PBE+U gives Rb₃NiF₅ (P4/mbm, no. 127) a lattice constant a of 7.509 Å and a lattice constant c of 6.491 Å.
PBE gives YSc₂InN₄ (I4/mmm, no. 139) (remark: doubtful) a hole mass (harmonic mean over directions) of 0.427 m_e.
MACE-MPA-0+D3(BJ) (machine-learned potential) predicts that Ga3Al2As5 (R3m) has a volume of 23 Å³ per atom.
LDA gives MgZn₂O₃ (Cm, no. 8) (uniaxial [100] strain of +2.4%) an electron effective mass of 0.21 electron masses.
PBE gives Cu2NiSn (F-43m) a volume of 14 Å³ per atom. In the lab, Cu2NiSn (Fm-3m) shows a volume of 13.26 Å³/atom (diffraction).
PBEsol gives ordered In₀.₅Ga₀.₅N (P3m1, no. 156) (uniaxial [0001] strain of -0.5%) a theoretical smallest direct gap of 0.243 eV. As measured, In0.5Ga0.5N (alloy, wurtzite, P63mc) has a band gap of 1.75 eV (film, 295 K, optical absorption).
WC gives tetragonal PbTiO3 (P4mm) a theoretical band gap of 1.6 eV.
PET-OMat-S (machine-learned potential) predicts that TiMoC (P3m1, no. 156) has a bulk modulus of 210 GPa.
PBE predicts that fcc platinum has a bulk modulus of 250 GPa. Experimentally, it has a bulk modulus of 278.3 GPa (298 K, isothermal).
LDA predicts that wurtzite SiGe (P63mc) (remark: without LO-TO splitting) has a highest zone-center phonon of 413 cm⁻¹. When Si0.5Ge0.5 (diamond-type random alloy, Fd-3m) is measured, the highest zone-centre phonon is 490 cm⁻¹ (film, 300 K, Raman scattering).
PBEsol gives Mo6Cr7 (R-3m) (remark: doubtful: it includes the strain energy of another functional's geometry) a formation energy of 0.1 eV per atom.
PBEsol predicts that Al2CoCu (P4/mmm) (+1.6% uniaxial strain along [110]) has a lattice constant a of 2.869 Å, a lattice constant c of 5.891 Å, a density of 6.042 g/cm³, a mean distance to the nearest neighbour of 2.473 Å, a shortest distance from Co to its first shell of neighbours of 2.447 Å and a longest distance from Co to its first shell of neighbours of 2.467 Å.
SevenNet-0 (machine-learned potential) predicts that KCuVN2 (P-4m2) has a volume of 15 Å³ per atom.
PBE predicts that K₃W₄O₁₂ (Im3̄m, no. 229) has a density of states within about 0.4 eV of the Fermi level of 0.176 states/eV per atom.
PBEsol predicts that LiF (Fm-3m) has a theoretical band gap of 9.1 eV. As measured, it has a band gap of 13.7 eV (single crystal, direct).
SCAN gives ZrTaNb₂N₄ (R3̄m, no. 166) (remark: doubtful: it includes the strain energy of another functional's geometry) a formation energy of -1.3 eV per atom.
r²SCAN predicts that ZrMo₃N₄ (P3̄m1, no. 164) has a theoretical band gap of 0.0 eV.
PBE gives MgZnW₂O₈ (P2, no. 3) (+3% equibiaxial strain in (001)) a volume of 12 Å³ per atom.
PBE gives Sn₆TeS₂Se₃ (Cm, no. 8) a formation energy of -0.4 eV per atom.
PBE0@PBE gives ordered Rb₀.₄K₀.₆Cl (C2/m, no. 12) (+2% equibiaxial strain in (001)) a theoretical band gap of 7.1 eV.
PW91 predicts that ilmenite magnesium titanate has a volume of 10 Å³ per atom. Experiment gives it a volume of 10.25 Å³/atom (diffraction).
PBE gives V₁₃Co₃ (P4/mmm, no. 123) a theoretical band gap of 0.0 eV.
LDA predicts that NbVGa6 (C2/m) (remark: doubtful: it includes the strain energy of another functional's geometry) has a formation energy of -0.3 eV per atom.
PBEsol predicts that In2YAl3N6 (Cm) (+1% biaxial strain in the (001) plane, other dimensions held) has a hole mass (harmonic mean over directions) of 1.387 m_e, an energy relative to the unstrained cell of 2.718 meV/atom and a mean in-plane stress, positive in tension of 3.451 GPa.
MACE-MPA-0 (machine-learned potential) predicts that GeCS₄ (I4̄, no. 82) (remark: without LO-TO splitting) has a highest zone-center phonon of 665 cm⁻¹.
rev-vdW-DF2 gives niobium oxytrichloride (NbOCl₃) (P4₂/mnm, no. 136) (-2.4% equibiaxial strain in (001)) a volume of 22 Å³ per atom. Measurements on unstrained NbOCl3 (P42/mnm) find a volume of 23.40 Å³/atom (diffraction).
PBE predicts that rhombohedral potassium niobate (R3m, no. 160) (uniaxial [112̄0] strain of +0.5%) has a lattice constant c of 7.059 Å, a density of 4.455 g/cm³, a mean distance to the nearest neighbour of 2.068 Å, a shortest distance from Nb to its first shell of neighbours of 1.883 Å, a longest distance from Nb to its first shell of neighbours of 1.918 Å and a mean transverse strain of -0.199 %. When unstrained KNbO3 (rhombic, Amm2) is measured, the density is 4.64 g/cm³.
rev-vdW-DF2 gives NbSnS₂Se₂ (P3m1, no. 156) (-1.6% equibiaxial strain in (0001)) a density of states within about 0.2 eV of the Fermi level of 0.390 states/eV per atom, an energy relative to the unstrained cell of 5.839 meV/atom and a mean in-plane stress, positive in tension of -2.576 GPa.
PBE gives lanthanum scandate (LaScO₃) (P3m1, no. 156) an electron effective mass of 1.04 electron masses.
PBE predicts that ScInO₃ (R3̄c, no. 167) has a volume of 13 Å³ per atom.
PBE predicts that SnC₃Si (R3m, no. 160) has a hole mass (harmonic mean over directions) of 0.362 m_e.
PBEsol gives GeSi₂ (P3m1, no. 156) (uniaxial [0001] strain of -2%) a lowest optical phonon at the zone centre (negative if imaginary) of 67.70 cm⁻¹.